Computed values

Neutral antisite Al on the Sc sublattice (Al<sub>Sc</sub>) (8-fold site) in tetragonal AlCu<sub>2</sub>Sc<sub>3</sub> in P4/mmm, #123 (24-atom supercell, elemental reference states) was studied in DFT-HSE06 (remark: doubtful: it includes the strain energy of another functional's geometry), where its defect formation energy equals 0.08 eV.
Within DFT-PBEsol, the cubic Ag<sub>2</sub>InMg(110) surface in Fm-3m, #225 (7.0 Å slab) is found to have a surface formation energy of 0.83 J m⁻².
the trigonal AlAs<sub>4</sub>Ga<sub>3</sub>(11-20) surface in P3m1, #156 (6.0 Å slab) was studied in PBE0@PBE, where its calculated smallest direct gap equals 2.247 eV. In the lab, Ga0.75Al0.25As (alloy, F-43m) shows a band gap of 1.81 eV (film, 300 K, direct, reflectivity).
The (100) surface of V7Sn in I4/mmm (10.6 Å film) was studied in DFT (LDA), where its electron work function equals 4.90 eV.
A neutral Sr vacancy (V<sub>Sr</sub>) in tetragonal AsCu<sub>4</sub>Sb<sub>3</sub>Sr<sub>2</sub> in P-4m2, #115 (supercell size: 30 atoms) was studied in BEEF-vdW, where its DOS within ~0.4 eV of E<sub>F</sub> equals 0.351 states/eV per atom.
A Zr-on-Hf substitution (Zr<sub>Hf</sub>) in hexagonal AlHfPt in P-62c, #190 (1 out of 12) was studied in DFT-PBEsol, where its ΔE<sub>sub</sub> equals -0.07 eV.
A Zn-on-Au substitution (Zn<sub>Au</sub>) (site 4 of 5) in tetragonal Au<sub>14</sub>CuMg in P4/mmm, #123 (1 out of 28) was studied in DFT-r2SCAN, where its ΔE<sub>sub</sub> equals -0.30 eV.
the trigonal CHf<sub>2</sub>N<sub>4</sub>(11-20) surface in P-3m1, #164 (7.0 Å slab) was studied in DFT-HSE06, where its valence band maximum below the vacuum level equals 5.67 eV.
Within PBEsol+DMFT, Cr2ZnC in P63/mmc is found to have a largest screened d-shell local moment in the paramagnetic phase of 0.420 Bohr magnetons and a largest instantaneous d-shell magnetic moment of 1.993 Bohr magnetons.
Within TASK, YCu6Ge2 in P4/mmm is found to have a DOS within ~0.4 eV of E<sub>F</sub> of 0.287 states/eV per atom.
rhombohedral LiO<sub>6</sub>Pb<sub>2</sub>Sc in R3, #146 was studied in SevenNet-0 (machine-learned potential), where its single-crystal elastic constant C44 equals 42.18 GPa and its ν (Hill average) equals 0.293.
A (001)-oriented film of NbPt<sub>3</sub>Rh (~8 Å thick ({110} of the parent tetragonal lattice)) was studied in HSEsol, where its calculated bandgap equals 0.00 eV.
orthorhombic Ge<sub>3</sub>MoSiW in Amm2, #38 was studied in DFT-PBEsol, where its DOS within ~0.4 eV of E<sub>F</sub> equals 0.227 states/eV per atom.
Within HSE12, an O-on-S substitution (O<sub>S</sub>) (site 1 of 2) in trigonal BaCu<sub>2</sub>GeS<sub>4</sub> in P3<sub>1</sub>21, #152 (1 out of 36) is found to have a calculated largest energy gap near the Fermi level of 2.837 eV and a calculated energy gap between occupied and unoccupied states of 2.837 eV. As measured, undoped BaCu2GeS4 (P3121) has a band gap of 2.47 eV (powder).
Within optB88-vdW, a Mg-on-Li substitution (Mg<sub>Li</sub>) in tetragonal CdLiPSe<sub>4</sub> in I-4, #82 (1 out of 5) (remark: doubtful: it includes the strain energy of another functional's geometry) is found to have a ΔE<sub>sub</sub> of 0.66 eV.
Within DFT-PBEsol, triclinic Cd<sub>3</sub>O<sub>2</sub>ZnZr<sub>8</sub> in P1, #1 is found to have a calculated bandgap of 0.00 eV.
Within DFT-HSE06, the tetragonal Al<sub>2</sub>PtYZn(100) surface in I4mm, #107 (6.1 Å slab) is found to have a calculated bandgap of 0.00 eV.
Rb2Li4Br5Cl in C2 was studied in DFT-HSE06, where its cell volume per atom equals 27.2 A^3/atom.
the tetragonal Al<sub>4</sub>As<sub>2</sub>GaSb<sub>3</sub>(100) surface in I-4m2, #119 (8.4 Å slab) was studied in HISS, where its calculated bandgap equals 1.53 eV.
the orthorhombic MoW<sub>2</sub>(001) surface in Cmcm, #63 (6.7 Å slab) was studied in DFT (LDA), where its calculated bandgap equals 0.00 eV.
A neutral Al vacancy (V<sub>Al</sub>) (site 3 of 3) in triclinic Al<sub>3</sub>AsInSb<sub>3</sub> in P1, #1 (supercell size: 32 atoms) was studied in DFT-r2SCAN, where its average outward movement of the atoms coordinating the defect site equals -0.170 Å and its max. displacement of host atoms equals 0.303 Å.
Zr4C2O in C2/m was studied in DFT (LDA), where its DOS within ~0.2 eV of E<sub>F</sub> equals 0.360 states/eV per atom.
Ni substituting for S in InS in Pnnm (1 in 16) was studied in DFT-HSE06, where its unit-cell edge length a equals 5.015 Å, its b lattice parameter equals 10.40 Å, its c lattice constant equals 3.925 Å, its mean distance between the dopant and its 3 nearest neighbours equals 2.430 Å and its ΔV/V (per-atom volumes) equals 0.211 %.
tetragonal MoV<sub>2</sub> in I4/mmm, #139 was studied in DFT-r2SCAN, where its cell volume per atom equals 13.9 A^3/atom.